* lithium cadmium borate (P-1, #2): a fit to the RPA's screening (on r²SCAN's bands) inverse screening length 1.42 Å⁻¹
* Fe3Si2 (R-3m, #166): r2SCAN meta-GGA mean atomic volume 13 Å^3/atom
* Mn5Fe3(221) surface (Cmmm, #65): r2SCAN meta-GGA surface energy 2.0 J/m²
* Li2Ta3N5 (C2/m, #12): r2SCAN meta-GGA modulus of rigidity 173 GPa, Young's modulus 423 GPa
* Ag2HgGeTe2Se2 (C2): HSE06 with spin-orbit coupling where it matters, at 300 K density of states effective mass of holes calculated with the HSE06 hybrid functional 0.43 m0
* Ta4In(100) surface (C2/m, #12), sites: 1: RPA, on RPBE's structures ΔE_H* (RPA) -1.01 eV
* MgGa2GeN4 (Pmn21): r²SCAN+rVV10 net spin moment 0.0 μB/atom
* vacancy-ordered double perovskite rubidium hexabromopalladate(IV): HSE06 hybrid DFT calculated direct gap E_g^dir 1.33 eV
* Ag2CdGeS4 (Pc): HSE06 hybrid DFT calculated direct gap E_g^dir 2.04 eV, calculated band-gap energy (incl. SOC) 2.03 eV; vs experiment: Ag2CdGeS4 (orthorhombic, Pna2_1, Pna21): band gap 2.32 eV; Ag2CdGeS4 (Pna21): band gap 2.32 eV (UV/vis/NIR diffuse reflectance)
* YBi3O6 (R-3): HSE06 hybrid DFT calculated band-gap energy 3.5 eV
* zirconium(IV) pyrophosphate (Pnnm, #58): PBE0 net spin moment 0.0 μB/atom
* Hf3TiN2 (Amm2, #38): r2SCAN meta-GGA mean atomic volume 15 Å^3/atom
* Hf15RhSi16 (Cm): r2SCAN meta-GGA E_form -0.8 eV per atom
* CuCrAs2S6 (C2/c, #15): r²SCAN+rVV10 (remark: the magnetic order is undecided) largest atomic magnetic moment 2.73 Bohr magnetons, magnetic polarization J 0.17 T, energy gain of the FM state over the most stable alternative spin configuration 0.0 meV per magnetic atom
* HfSnO4 (Cmmm): GLLB-SC calculated GLLB-SC direct–fundamental gap difference 0.00 eV
* Ba16Sn7SiS32 (P1): DD-r²SCANH with spin-orbit coupling calculated band-gap energy 3.7 eV